compound, symmetry, method, result, experiment
YCdInCl6, P-31c, HSE06, calculated E_g^dir 3.77 eV; calculated SOC-corrected band gap 3.76 eV, -
rutile platinum(IV) oxide, P42/mnm, HSE06, calculated E_g^dir 0.65 eV; calculated SOC-corrected band gap 0.74 eV; calculated minimum direct band gap with spin-orbit coupling 0.74 eV, "PtO2 (P-3m1): band gap = 1.3 eV (film, optical)"